Crystal  Space group  Method  Result  measured
AlN2Sc  Pna21  DFT (r2SCAN)  calculated direct gap E_g^dir 3.47 eV  -
Cd3O7Zr2  Cmc21  hybrid DFT (HSE06)  calculated direct gap E_g^dir 3.60 eV; calculated band gap in the presence of spin-orbit coupling 3.59 eV  -
CaBr2·2H2O  C2/m  hybrid DFT (HSE06)  calculated direct gap E_g^dir 5.94 eV; calculated band gap in the presence of spin-orbit coupling 5.86 eV  -
AlB6BiO18Sr6  R-3  hybrid DFT (HSE06)  calculated direct gap E_g^dir 5.60 eV; D_calc 4.65 g/cm³; energy above the convex hull of competing phases 2 meV/atom  -
Cd2MgO3  Cmc21  hybrid DFT (HSE06)  calculated direct gap E_g^dir 2.28 eV; calculated band gap in the presence of spin-orbit coupling 2.27 eV  -
Lu2O5Ti  Cmcm  hybrid DFT (HSE06)  calculated direct gap E_g^dir 4.87 eV  -
BaAgSeF  P4/nmm  hybrid DFT (HSE06)  calculated direct gap E_g^dir 2.34 eV  -
AsTeSe2  P1  hybrid DFT (HSE06)  calculated direct gap E_g^dir 2.73 eV; D_calc 3.40 g/cm³; energy above the convex hull of competing phases 9 meV/atom  -
LaMg2ZnP3  P63/mmc  hybrid DFT (HSE06)  calculated direct gap E_g^dir 2.01 eV  -
ITl  Fm-3m  hybrid DFT (HSE06)  calculated direct gap E_g^dir 2.59 eV  ITl (Cmcm): band gap 2.8 eV
AlNO2Zn2  Pca21  hybrid DFT (HSE06)  calculated direct gap E_g^dir 3.07 eV  -
Rb2S4Zn3  Ibam  hybrid DFT (HSE06)  calculated direct gap E_g^dir 3.83 eV; calculated band gap in the presence of spin-orbit coupling 3.81 eV  -
Na4O3Sn  Cc  HSEsol  calculated direct gap E_g^dir 2.73 eV; calculated band gap in the presence of spin-orbit coupling 2.59 eV; D_calc 3.30 g/cm³; energy above the convex hull of competing phases -29 meV/atom  -
GeO5SnSr  C2/c  hybrid DFT (HSE06)  calculated direct gap E_g^dir 4.42 eV  -
As3Mg2PSn2  C2  hybrid DFT (HSE06)  calculated direct gap E_g^dir 1.43 eV  -
N2S2  P21/c  hybrid DFT (HSE06)  calculated direct gap E_g^dir 3.89 eV  -
AsKO3  P-1  DFT (r2SCAN)  calculated direct gap E_g^dir 4.17 eV  -
CrN5Ra5  C2/m  hybrid DFT (HSE06)  calculated direct gap E_g^dir 0.38 eV  -
Pb4SnS5  I4/mmm  hybrid DFT (HSE06)  calculated direct gap E_g^dir 0.44 eV; D_calc 7.04 g/cm³; energy above the convex hull of competing phases 22 meV/atom  -
La3O7Sb  Cmcm  r²SCANh  calculated direct gap E_g^dir 4.91 eV; calculated band gap in the presence of spin-orbit coupling 4.57 eV; D_calc 6.57 g/cm³; energy above the convex hull of competing phases -77 meV/atom  -
O6Pt3Sr  Cmmm  hybrid DFT (HSE06)  calculated direct gap E_g^dir 0.95 eV  -
LiO21Ra3Ta3Ti5  Cmc21  DFT (r2SCAN)  calculated direct gap E_g^dir 2.70 eV  -
AgBHg2S4  Pmn21  hybrid DFT (HSE06)  calculated direct gap E_g^dir 1.70 eV  -
Rb2AgPS4  P-1  HSE06+D3  calculated direct gap E_g^dir 3.49 eV; D_calc 3.54 g/cm³; energy above the convex hull of competing phases 3 meV/atom  band gap 2.6 eV (298 K, diffuse reflectance)
Ga4HgSb4Te  R3m  hybrid DFT (HSE06)  calculated direct gap E_g^dir 0.57 eV  -
In2S4Te  I4/m  HSEsol  calculated direct gap E_g^dir 2.68 eV; D_calc 4.51 g/cm³; energy above the convex hull of competing phases 50 meV/atom  -
B6Ge2O16Sr3  P-1  hybrid DFT (HSE06)  calculated direct gap E_g^dir 6.73 eV; calculated band gap in the presence of spin-orbit coupling 6.61 eV  -
AcNaS2  R-3m  hybrid DFT (HSE06)  calculated direct gap E_g^dir 4.01 eV  -
rhombohedral CdO3Sn  -  hybrid DFT (HSE06)  calculated direct gap E_g^dir 2.91 eV; D_calc 7.14 g/cm³; energy above the convex hull of competing phases 5 meV/atom  band gap 3.07 eV (ilmenite); CdO3Sn (perovskite type, Pnma): density 7.615 g/cm³ (X-ray cell volume)
Sc3Ga5O12  Pm  hybrid DFT (HSE06)  calculated direct gap E_g^dir 4.87 eV; calculated band gap in the presence of spin-orbit coupling 4.87 eV  -
Cs2Cu2Se4Ti  P42/mcm  hybrid DFT (HSE06)  calculated direct gap E_g^dir 2.70 eV  -
NaSbTe2  R-3m  hybrid DFT (HSE06)  calculated direct gap E_g^dir 1.45 eV; calculated band gap in the presence of spin-orbit coupling 0.97 eV  NaSbTe2 (alloy, Fm-3m): band gap 0.47 eV